MnP-type RhGe: calculated and measured properties

Superconducting temperature. Calculations give 2.1 K with isotropic Eliashberg theory in r²SCAN, 2.1 K with r²SCAN, 2.6 K with r²SCAN, by Allen and Dynes formula, 2.4 K with anisotropic Eliashberg theory in PBEsol, 2.5 K with r²SCAN, by McMillan's formula and 2.6 K with anisotropic Eliashberg theory in r²SCAN. In the lab it is 0.96 K.

Debye temperature. Calculations give 347 K with r²SCAN. Measurements give 303 K (orthorhombic MnP-type, ceramic, calorimetric, low-temperature specific heat fit below 6 K).

Formation energy. Calculations give -0.566 eV/atom with PET-MAD-S 1.6 (machine-learned potential), -0.563 eV/atom with SevenNet-l3i5 (machine-learned potential), -0.789 eV/atom with r²SCAN0, -0.746 eV/atom with HSE06, -0.538 eV/atom with PBE, -0.497 eV/atom with r²SCAN-L, -0.558 eV/atom with r²SCAN, -0.587 eV/atom with LDA, -0.518 eV/atom with RPBE, -0.53 eV/atom with the RPA on formation and cohesion (on r²SCAN's orbitals), -0.537 eV/atom with optB86b-vdW, -0.566 eV/atom with PET-MAD (a learned potential that was trained on r²SCAN), at its own relaxed structure and not DFT's, -0.607 eV/atom with MS2 and -0.5 eV/atom with BEEF-vdW. In the lab it is -113.8 kJ/mol, or -0.5897 eV/atom (formation enthalpy, direct synthesis calorimetry) and -110 kJ/mol, or -0.59 eV per atom (formation enthalpy, by direct synthesis calorimetry).

Volume. Calculations give 15.11 Å³/atom with r²SCAN, 15.28 Å³/atom with PET-MAD-S 1.6 (machine-learned potential), 15.7 Å³/atom with LAK, 14.83 Å³/atom with PBEsol, 14.8 Å³/atom with PBE0, 15.68 Å³/atom with BEEF-vdW, 15.28 Å³/atom with PET-MAD (a learned potential that was trained on r²SCAN), at its own relaxed structure and not DFT's, 14.54 Å³/atom with LDA, 14.71 Å³/atom with revTPSS, 15.52 Å³/atom with PET-OMat (a learned potential that was trained on PBE), at its own relaxed structure and not DFT's, 14.61 Å³/atom with r²SCAN0, 16.02 Å³/atom with rVV10, 14.82 Å³/atom with HSE06 and 15.5 Å³/atom with PBE. Measurements give 15.01 Å³/atom (diffraction).

Density. Calculations give 9.379 g/cm³ with PBE, 9.65 g/cm³ with r²SCAN, 9.777 g/cm³ with PBEsol, 9.91 g/cm³ with revTPSS and 10.03 g/cm³ with LDA. Measurements give 9.7 g/cm³ (experimental, not X-ray) and 9.8 g/cm³.

Band gap. Calculations give 0.00 eV with optB86b-vdW, 0.00 eV with r²SCAN, 0.00 eV with LDA, 0.00 eV with HISS, 0.00 eV with AM05, 0.00 eV with SCAN, 0.00 eV with HSE06, 0.00 eV with PW91, 0.00 eV with WC, 0.00 eV with rev-vdW-DF2, 0.00 eV with vdW-DF-cx, 0.00 eV with PBEsol+DMFT, 0.00 eV with PBE and 0.00 eV with PBEsol. Experiment gives 0 eV (B31 (MnP type), a metal, no gap).